When chalcopyrite CuGaTe2 (I-42d) (+0.5% uniaxial strain along [110]) is calculated with DFT-r2SCAN, the hole conductivity effective mass (directional harmonic mean) is 0.168 m_e, the strain energy is 0.158 meV/atom and the stress along the uniaxial loading direction (positive for tension) is 0.373 GPa. Measurements on CuGaTe2 (I-42d) find a hole mass of 0.65 m_e (powder, doped, 300 K, density-of-states mass from measured Seebeck and Hall data).